First-principles data

## YHfNi in P4/nmm, no. 129
GGA-PBEsol results
second-order elastic constant C33: 152.0 GPa
second-order elastic constant C44: 28.85 GPa
Hill-averaged Poisson ratio: 0.325
longitudinal sound velocity vl (polycrystalline): 4.063 km/s
polycrystalline shear wave velocity: 2.069 km/s
θD from the mean sound velocity: 250.6 K

## Sc4SnBiN2 in P-6m2, (11-20) surface, 8.3 Å film
LDA results
WF: 3.7 eV

## AlSiS3 in P-31m
r2SCAN+D4 results
average ε∞: 6.193
mean long-wavelength refractive index: 2.489

## YTeBr in Pmmn, no. 59, ultrathin sheet, 1 layer
rVV10 results
E_form: -1.7 eV/atom

## (11-20) TiSe surface in P-6m2, no. 187, 10.1 Å film
GGA-PBEsol results
WF: 3.8 eV

## (001) HfTaGe surface in I4/mmm, no. 139, 14.6 Å film
r²SCAN results
avg. NN distance rNN: 2.746 Å
extent of the slab's atomic coordinates along the surface normal: 11.98 Å
minimum interatomic distance: 2.726 Å

## Cd2SnSiAs4 in I-4, (100) surface, 6.0 Å film
HSE results
γ_surf: 0.6 J m-2

## CdO in P6₃mc, no. 186
SCAN+rVV10 results
calculated electronic gap between occupied and empty levels: 0.000 eV

## Ta₁₅Ru in Pm-3m, no. 221, neutral missing Ta atom (site 2 of 4), 32-atom cell
HSE03 results
density of states within about 0.4 eV of the Fermi energy: 0.983 states/eV per atom

## K₂CdO₂ in Pbcn, no. 60
r²SCAN results
lattice parameter a: 9.968 Å
length of lattice vector b: 6.173 Å
cell length c: 6.198 Å
experimental value: a = 10.089, b = 6.186, c = 6.152 Å (diffraction, on the paper's own axes)

## WVS2Se2 in P1, Bi substituting for S (site 4 of 4), 1 in 8
rVV10 results
substitution energy: 2.4 eV

## Cd₂Zn₂SeTe₃ in P3m1, no. 156, Te-site Sb (site 2 of 3), 1 in 12
HSE results
calculated largest gap near EF: 0.536 eV
calculated electronic gap between occupied and empty levels: 0.000 eV

## CoPd2Cu3Sn2 in Pmmm
GGA-PBEsol results
mean interatomic distance between palladium and its 12 nearest neighbouring atoms: 2.715 Å

## MoIr₈, (100)-oriented slab, about 8 Å thick ({110} on the underlying cubic axes)
GGA-PBEsol results
density of states within about 0.2 eV of the Fermi energy: 1.049 states/eV per atom

## (010) Pd₅Se surface in C2/m, no. 12, 8.7 Å film
HISS results
remark: doubtful: it includes the strain energy of another functional's geometry
γ_surf: 1.0 J m-2

## Na₂US₃ in C2/m, no. 12
HSE results
magnetic moment: 0.3 Bohr magnetons per atom